Te3SO12 (P-1) was studied in r2SCAN+D4, where its shear modulus equals 52 GPa and its elastic modulus (E) equals 117 GPa.

Ti6CaC3O6 (P-31m) was studied in r2SCAN, where its volumetric mass density equals 4.07 g/cc, its ΔE vs. competing phases equals 46 meV/atom, its E_coh equals 6.80 eV per atom and its total density of states (TDOS) at EF equals 0.22 per eV per atom.

Within r2SCAN, PtFe (Pmma) is found to have a formation energy of -0.30 eV per atom. Experiment gives PtFe (P4/mmm) a formation enthalpy of -45.9 kJ/mol (give or take 0.02).

Within r2SCAN, InAgLu22Ba12O48 (P1) is found to have a formation energy of -3.36 eV per atom.

Within r2SCAN, GeSi (P-6m2) is found to have a volumetric mass density of 3.91 g/cc, a ΔE vs. competing phases of 28 meV/atom and an E_coh of 4.25 eV per atom.

Within a learned potential, on slabs that it relaxed and DFT didn't, V2O3 (P2/c) is found to have a mean surface energy γ of the equilibrium morphology (slabs relaxed by ML force field, not by DFT) of 1.26 J m-2, a surface area share of the dominant form in the equilibrium morphology (slabs relaxed by ML potential, not DFT) of 44 %, an equilibrium crystal shape (ECS) flatness (slabs relaxed by ML potential, not DFT) of 1.57, an equilibrium morphology elongation (slabs optimised with an ML potential, not with DFT) of 1.07 and a Wulff particle sphericity Ψ (surface slabs relaxed by a machine-learning force field, not DFT) of 0.85.

The (001) surface of V3WRe5Al (I4/mmm) was studied in r2SCAN, where its surface formation energy equals 3.40 J m-2.

Within r2SCAN+rVV10, Sr2RbNF2 (P-3m1) is found to have a formation energy of -2.38 eV per atom.

TiBa2O4 (Pnma) was studied in r2SCAN, where its calculated bandgap energy equals 2.42 eV.

ZnCu16Gd7O32 (P1) was studied in r2SCAN+U (remark: the magnetic order is undecided), where its magnetization M equals 0.14 μB/atom.

Within r2SCAN, layered perovskite Nb2Ca2O7 (P2_1) is found to have a formation energy of -3.20 eV per atom. Measurements on it find a formation enthalpy of -3346 kJ/mol (298.15 K).

Within HSE06, Zr5Ge3O16 (C2) is found to have a calculated bandgap energy of 5.69 eV.